Computed values

Task: estimate the GGA-PBEsol result for Na2UF6 (No. 71).
Answer: net magnetic moment μ 0.22 Bohr magnetons per atom

Task: estimate the GGA-PBEsol result for alpha-MoB2 (P6/mmm) (+1% uniaxial strain along [1-100]).
Answer: D(E) averaged from about 0.2 eV below to about 0.2 eV above E$_F$ 0.487 states/eV per atom, average v$_F$ 6.532 10⁵ m/s, E$_{strain}$ 1.230 meV atom⁻¹ and σ$_{uniaxial}$ (tensile > 0) 4.638 GPa

Task: estimate the r²SCAN result for cubic YB$_6$ (Pm-3m, #221) (+2% [111] uniaxial strain).
Answer: D(E) averaged from about 0.2 eV below to about 0.2 eV above E$_F$ 0.117 states/eV per atom, E$_{strain}$ 1.289 meV atom⁻¹ and σ$_{uniaxial}$ (tensile > 0) 2.044 GPa

Task: estimate the GGA-PBEsol result for monoclinic Rb$_4$CuAu$_3$O$_8$ (Cm, #8) (under 2 GPa pressure) (remark: doubtful: two programs disagree under PBEsol).
Answer: calculated bandgap energy 0.63 eV

Task: estimate the r²SCAN result for orthorhombic Ba$_3$VN$_3$ (Cmcm, #63) (remark: doubtful: the gap is so narrow that the bands may be inverted).
Answer: harmonic mean of the directional hole effective masses 2.701 m0

Q: What does HSE06 give for tetragonal AgCuCdSiSe$_4$ (I-4, #82)?
A: The electron effective mass is 0.14 m0.

Task: estimate the r²SCAN result for monoclinic NbP$_2$ (C2/m, #12) (-2% equibiaxial strain in (010)).
Answer: volume per atom 15.7 Å³ per atom

Task: estimate the GW (G0W0@r2SCAN) result for RbGeCl3 (R-3).
Answer: calculated bandgap energy 6.86 eV
In experiments on RbGeCl3 (P21/m), the optical gap is 3.9 eV (powder, UV-visible absorption edge).

Q: What does LDA+SOC give for CeNi2Al3 (P6/mmm)?
A: The D(E) averaged from about 0.2 eV below to about 0.2 eV above E$_F$ is 1.131 states/eV per atom.

Task: estimate the r2SCAN+rVV10 result for rhombohedral Co$_3$Ni$_2$AgSb$_6$ (R-3, #148).
Answer: volume per atom 17.6 Å³ per atom

Q: What does SevenNet-l3i5 (machine-learned potential) give for orthorhombic Mn$_5$Co$_6$In (Cmmm, #65)?
A: The softest optical mode frequency at q = 0 (negative if unstable) is 50.34 cm-1.

Task: estimate the HSE06 result for rhombohedral CuGaSi$_2$O$_6$ (R3, #146) (+1% equibiaxial strain in (0001)).
Answer: calculated E$_g$^dir 2.581 eV, E$_{strain}$ 2.894 meV atom⁻¹ and direction-averaged in-plane stress σ$_{ip}$ (positive for tension) 5.482 GPa